- HfN in P63/mmc: AM05 volume per atom 11.4 A^3/atom; vs experiment: HfN (Fm-3m): volume = 11.53 Å³/atom (diffraction)
- In4NP2As in Amm2, external pressure of 8 GPa: GGA-PBEsol (remark: doubtful: the result may have an error that comes from the set-up or the analysis) average first-shell bond length around the In site 2.365 Å
- InAsNi2O6 in R3, at the lattice parameters of InSbNi2O6: GGA-PBEsol (remark: without LO-TO splitting) ω_max(Γ) 580 cm^-1
- LiCrSi2O6 in C2/c, spins ferromagnetic: r²SCAN cell parameter a 9.575 Å, unit-cell parameter b 8.604 Å, c-axis length 5.286 Å, mass per unit volume 3.435 g/cc, average nearest-neighbor distance 1.688 Å, lattice angle β of the conventional cell 110.4 °